Computed values

Crystal & Space group & System & Functional & Remark & Result & expt. \\
\hline
GeO2 & C2/m & (001) surface, 19.2 Å film & r2SCAN+D3(BJ) & - & IP 7.80 eV & - \\
1T-SnS2 & - & free-standing 2D crystal, 1L & PBE+D3(BJ) & - & cleavage energy 0.32 J/m² & - \\
ZrNiSi2 & Pmn21 & - & GGA-PBE & - & density of states N(E) averaged over approximately EF ± 0.2 eV 0.293 states/eV per atom & - \\
rutile TiO2 & P42/mnm & (100) surface, 9.2 Å film & optB86b-vdW & - & IP 7.87 eV & TiO2 (P42/mnm): ionisation energy 8 eV ((110) face) \\
C15 Al2Ca & - & - & r²SCAN & - & density of states N(E) averaged over approximately EF ± 0.4 eV 0.476 states/eV per atom & - \\
B2 CsBr(110) surface & - & 9.0 Å thick layer & LDA+SOC & - & IP 5.29 eV & CsBr (Pm-3m): ionisation energy 7.29 eV (photoelectric threshold) \\
fluorite-type BaCl2 & - & neutral chlorine self-interstitial, 24-atom supercell & GGA-PBE & - & total magnetic moment per cell 1 Bohr magnetons; maximum local spin moment 0.219 Bohr magnetons & - \\
TiCs2F6 & P-3m1 & oxygen substituting for fluorine, dopant: O, 8.33% & GGA-PBEsol & - & total magnetic moment per cell 1 Bohr magnetons & - \\
B2 RuTi(110) surface & Pm-3m & 6.5 Å thick layer & r2SCAN+rVV10 & - & density of states N(E) averaged over approximately EF ± 0.2 eV 0.658 states/eV per atom & - \\
MnP(100) surface & Pnma & 10.3 Å thick layer & GGA-PBEsol & - & net magnetic moment μ 0.75 μ_B/atom & - \\
TaSTe & R3m & free-standing 2D crystal, thickness of 2 layers & rVV10 & doubtful & work function 4.98 eV & - \\
PbSnSTe & R3m & (11-20) surface, 8.8 Å film & GGA-PBE & - & IP 4.56 eV & - \\